Calculated properties

Task: estimate the r²SCAN+rVV10 result for Ti₄As₃ [I4̄3d].
Answer: V/N 16 A^3/atom

Task: estimate the r²SCAN result for HfVAs [Pnma].
Answer: V/N 16 A^3/atom

Task: estimate the r²SCAN+U result for beta-CsCoO₂.
Answer: V/N 19 A^3/atom

Task: estimate the r²SCAN result for beta-Mn-type W₃Al₂C.
Answer: V/N 13 A^3/atom

Q: What does r²SCAN+rVV10 give for MgHgTeSe [R3m]?
A: The V/N is 30 A^3/atom.

Q: What does r²SCAN give for Y₄AlSe₃ [Pm3̄m]?
A: The V/N is 25 A^3/atom.

Task: estimate the r²SCAN result for Li2TiSiO5 [P4/nmm].
Answer: V/N 10 A^3/atom

Q: What does r²SCAN give for TlZnAsO₄ [P2₁]?
A: The V/N is 16 A^3/atom.

Q: What does r²SCAN give for Ti3SnO8 [Immm]?
A: The V/N is 11 A^3/atom.

Q: What does r²SCAN give for Au [Fm-3m]?
A: The V/N is 18 A^3/atom.
Experimentally, it has a volume of 16.96 Å³/atom (diffraction).

Q: What does r²SCAN+rVV10 give for NdScBr₃ [C2/m]?
A: The V/N is 30 A^3/atom.

Task: estimate the r²SCAN result for GaAl₂P₃ [P3m1].
Answer: V/N 20 A^3/atom